When monoclinic InGa2AlSb4 in Cm is calculated with HSE06@PBE, the calculated E_g (direct) is 0.797 eV.
We ran PBE on Al3SbAs2 in P3m1 (-4.5% biaxial strain in the (0001) plane) (remark: doubtful: the gap is so narrow that the bands may be crossed or inverted) and found that its calculated E_g (direct) is 0.508 eV.
When rhombohedral YCl3 (yttrium trichloride) in R-3 (at 1 gigapascals) is calculated with HSE06@PBE, the calculated E_g (direct) is 6.273 eV.
When orthorhombic YInAlN3 in Imm2 (at 8 gigapascals) is calculated with optB88-vdW, the calculated E_g (direct) is 1.585 eV.
We ran revPBE on γ-Si3N4 in Fd-3m and found that its calculated E_g (direct) is 3.301 eV. Experimentally, it has a band gap of 4.85 eV (powder, soft X-ray emission and absorption).
When In2AlGaO6 in Cm (+1.5% biaxial strain in the (100) plane) is calculated with WC, the calculated E_g (direct) is 1.742 eV.
We ran PBEsol on tetragonal CdF2 (cadmium difluoride) in P42/mnm (biaxial ε_∥ = -1.2%, (001) plane) and found that its calculated E_g (direct) is 2.727 eV. As measured, unstrained CdF2 (Fm-3m) has a smallest direct gap of 8.7 eV.
When Si2GeO6 in C2 (-1.5% uniaxial strain along [100]) is calculated with GLLB-SC, the calculated E_g (direct) is 8.040 eV.
We ran TPSS on rhombohedral NaMg2BO3F2 in R32 (at 5 gigapascals) and found that its calculated E_g (direct) is 4.954 eV.
When cubic zinc monoselenide (biaxial ε_∥ = +3%, (001) plane) is calculated with HSE06@PBE, the calculated E_g (direct) is 2.119 eV. Experimentally, unstrained ZnSe (F-43m) has a band gap of 2.58 eV (298 K).
When rhombohedral Bi3SbTe6 in R3m is calculated with LAK, the calculated E_g (direct) is 0.430 eV.
We ran PBEsol on rhombohedral InSbSe2Te in R3m (at the lattice parameters of BiSbSe2Te) and found that its calculated E_g (direct) is 0.946 eV.
We ran PBEsol on tetragonal ordered AlAs0.5Sb0.5 in P-4m2 and found that its calculated E_g (direct) is 0.600 eV.
We ran GLLB-SC on 2H-WTe2 in P63/mmc (+0.8% biaxial strain in the (0001) plane) and found that its calculated E_g (direct) is 1.246 eV.
When trigonal InGa3Se2S2 in P3m1 is calculated with GW (G0W0@PBE), the calculated E_g (direct) is 1.832 eV.
When rutile germanium(IV) oxide in P42/mnm (at 7.5 gigapascals) is calculated with HSE06, the calculated E_g (direct) is 3.961 eV. When GeO2 (rutile, P42/mnm) at ambient pressure is measured, the band gap is 4.68 eV (10 K, optical absorption).
We ran PBE on orthorhombic GaAl2P2As in Imm2 and found that its calculated E_g (direct) is 1.601 eV.
When tetragonal ordered Sn0.5Ge0.5O2 in P-421m is calculated with PBE+D3, the calculated E_g (direct) is 0.173 eV.
We ran HSEsol on a nanosheet of ordered Sn0.5Ge0.5S and found that its calculated E_g (direct) is 2.479 eV.
We ran PBE0@PBE on tetragonal HfZr2SiO8 in I-4 and found that its calculated E_g (direct) is 7.080 eV.
We ran PBE on CO2 in Pna21 and found that its calculated E_g (direct) is 7.825 eV.
When SnSi2O6 in C2 is calculated with GW (G0W0@PBEsol), the calculated E_g (direct) is 6.347 eV.
We ran HSE06 on monoclinic Sc5AlN6 in C2/m and found that its calculated E_g (direct) is 1.430 eV.
When In6As5Sb in P3m1 (-1.5% biaxial strain in the (11-20) plane) is calculated with PBE0 (remark: doubtful: the step to a band edge, which was taken from another method's bands, may not hold here), the calculated E_g (direct) is 0.465 eV.
We ran HSE06@PBE on a sheet of GeBiSbTe4 and found that its calculated E_g (direct) is 0.993 eV.
We ran HSE06@PBE on hexagonal ordered W0.5Mo0.5Se2 in P-6m2 (biaxial ε_∥ = +1%, (0001) plane) and found that its calculated E_g (direct) is 1.664 eV. Experimentally, unstrained W0.5Mo0.5Se2 (alloy, P63/mmc) has a smallest direct gap of 1.56 eV (optical absorption at room temperature).
We ran LDA on zincblende magnesium telluride and found that its calculated E_g (direct) is 2.382 eV. In the lab, MgTe (F-43m) shows a band gap of 3.4 eV (zincblende, direct, low temperature).
When InAlSb2 in R3m (+6.75% shear strain between [11-20] and [0001]) is calculated with GW (G0W0@PBE), the calculated E_g (direct) is 0.386 eV.
We ran HSE06@PBE on AgLaO2 in R-3m (on the lattice of KLaO2) and found that its calculated E_g (direct) is 3.420 eV.
We ran HSE06 on tetragonal ordered Si0.5Ge0.25Sn0.25 in P-4m2 (biaxial ε_∥ = -2.4%, (001) plane) and found that its calculated E_g (direct) is 0.944 eV.
When trigonal HfO2 (hafnium(IV) oxide) in P3121 ([11-20], [1-100] shear strain component = +1.5%) is calculated with HSE06@PBE, the calculated E_g (direct) is 6.123 eV. As measured, unstrained HfO2 (phase not stated) has a smallest direct gap of 5.9 eV.
When trigonal ordered Mg0.5Cd0.5Te in P3m1 (+3% uniaxial strain parallel to [11-20]) is calculated with PBE, the calculated E_g (direct) is 1.355 eV.